{"formula": "WMoS4", "sg": "Pm", "case": "sheet, 2 layers", "xc": "revTPSS", "remark": "doubtful", "CBM depth below vacuum [eV]": 4.15}
{"formula": "trigonal Cr₅P₄I₄", "sg": "P3m1", "case": "S dopant on an I site (SI) (3-fold site), 1/8 substitution", "xc": "MACE-MPA-0 (machine-learned potential)", "energy of substitution [eV]": -0.36}
{"formula": "rhombohedral ordered Cd₀.₅Zn₀.₅O", "sg": "R3m", "case": "neutral interstitial Zn (Znᵢ), 28 atoms per supercell", "xc": "r2SCAN meta-GGA", "calculated largest Eg near the Fermi energy [eV]": 0.212, "calculated ε(lowest unoccupied) − ε(highest occupied) [eV]": 0.000}
{"formula": "monoclinic TiSi₂O₆", "sg": "C2", "xc": "MACE-MPA-0 (machine-learned potential)", "volume per atom [A^3/atom]": 15.2}
{"formula": "monoclinic Al₂In₃GaN₆", "sg": "Cm", "xc": "DFT (PBEsol)", "hole effective mass (harmonic mean over directions) [m0]": 0.402, "ΔE_mix vs. P31m Al₅GaN₆ and P31m In₅GaN₆ [meV per atom]": 19.13}
{"formula": "orthorhombic ZrVP", "sg": "Pnma", "case": "(100) slab, 9.8 Å thick film", "xc": "DFT (PBE)", "remark": "doubtful: it includes the strain energy of another functional's geometry", "E_surf [J m⁻²]": 2.31}
{"formula": "triclinic Ba₂NaAgCu₂O₄", "sg": "P-1", "xc": "HSE06 hybrid DFT", "calculated largest Eg near the Fermi energy [eV]": 3.033, "calculated ε(lowest unoccupied) − ε(highest occupied) [eV]": 3.033}
{"formula": "L11 NiCu", "case": "neutral Cu monovacancy (VCu), 32-atom host supercell, Cu-rich regime", "xc": "DFT-LDA", "remark": "doubtful: it includes the strain energy of another functional's geometry", "defect formation enthalpy ΔHf [eV]": 1.95}
{"formula": "orthorhombic HfTiV₂O₈", "sg": "C222", "xc": "PET-OMat-S (machine-learned potential)", "maximum zone-centre vibrational frequency of the computational cell [cm-1]": 794.1}
{"formula": "tetragonal PtCuAl₄", "sg": "I422", "case": "In dopant on an Al site (InAl), 1/16 substitution", "xc": "DFT-LDA", "lattice parameter a [Å]": 6.085, "c lattice constant [Å]": 4.933, "avg. dopant–NN distance (15 neighbors) [Å]": 3.014, "per-atom volume change ΔV/V0 [%]": 1.658}
{"formula": "rhombohedral Sc₂GaAlO₆", "sg": "R3", "case": "neutral Al monovacancy (VAl), 40-atom simulation cell, with respect to the elemental phases", "xc": "MACE-MPA-0+D3(BJ) (machine-learned potential)", "defect formation enthalpy ΔHf [eV]": 11.90}
{"formula": "orthorhombic Ni₂CuSn", "sg": "Ama2", "case": "(010) slab, 9.2 Å thick film", "xc": "DFT (PBEsol)", "density of states N(E) averaged over approximately EF ± 0.2 eV [states/eV per atom]": 0.722}
{"formula": "rhombohedral silver tantalate", "sg": "R-3c", "case": "neutral Ag monovacancy (VAg), 40-atom simulation cell, with respect to the elemental phases", "xc": "PET-OMat-S (machine-learned potential)", "defect formation enthalpy ΔHf [eV]": -0.20}
{"formula": "stannic sulfide", "case": "neutral S monovacancy (VS) in a sheet, 36 atoms per supercell", "xc": "DFT (PBE)", "remark": "doubtful", "CBM depth below vacuum [eV]": 5.36}
{"formula": "Al2CO", "sg": "R3m", "expt.": "Al2CO (wurtzite, P63mc): density 3.09 g/cm³ (X-ray density)", "xc": "PBE+D3(BJ)", "crystallographic density Dx [g/cm³]": 2.995, "average nearest-neighbor distance [Å]": 1.913, "mean interatomic distance between aluminum and its 4 nearest neighbouring atoms [Å]": 1.951}
{"formula": "orthorhombic W₂MoSi₆", "sg": "Fmmm", "case": "Zr dopant on a W site (ZrW), 1/6 substitution", "xc": "r2SCAN meta-GGA", "energy of substitution [eV]": 0.57}
{"formula": "Zr2TaC3", "sg": "P-3m1", "case": "neutral Zr vacancy, 24-atom cell, from the pure elements", "xc": "DFT (PBEsol)", "defect formation enthalpy ΔHf [eV]": 8.13}
{"formula": "VNbC2", "sg": "R-3m", "xc": "DFT (PBEsol)", "remark": "doubtful: it includes the strain energy of another functional's geometry", "heat of formation [eV per atom]": -0.57}
{"formula": "LaNiZn", "sg": "P-62m", "case": "(10-10) surface, 12.3 Å film", "xc": "r2SCAN+rVV10", "remark": "doubtful: it includes the strain energy of another functional's geometry", "E_surf [J m⁻²]": 1.42}
{"formula": "hexagonal ordered Ta₀.₄Nb₀.₆P", "sg": "P-6m2", "case": "neutral P monovacancy (VP) (site 2 of 3), 30 atoms per supercell", "xc": "DFT (PBEsol)", "mean outward NN displacement Δr around the defect [Å]": -0.013, "maximum host-atom displacement [Å]": 0.043}
{"formula": "L12 Pd₃Au", "case": "(111) slab, 6.8 Å thick film", "xc": "DFT (PBEsol)", "density of states N(E) averaged over approximately EF ± 0.2 eV [states/eV per atom]": 1.618}
{"formula": "β-cristobalite silicon(IV) oxide", "sg": "I-42d", "expt.": "SiO2 (P3221): volume 12.56 Å³/atom (diffraction)", "xc": "DFT (PBEsol)", "volume per atom [A^3/atom]": 15.3}
{"formula": "tetragonal lutetium nickel borocarbide", "sg": "I4/mmm", "case": "(100) slab, 3.4 Å thick film", "xc": "MS2", "work function Φ [eV]": 4.59}
{"formula": "hexagonal HfReSi", "sg": "P-62m", "case": "(10-10) slab, 6.0 Å thick film", "xc": "r2SCAN meta-GGA", "E_surf [J m⁻²]": 2.98}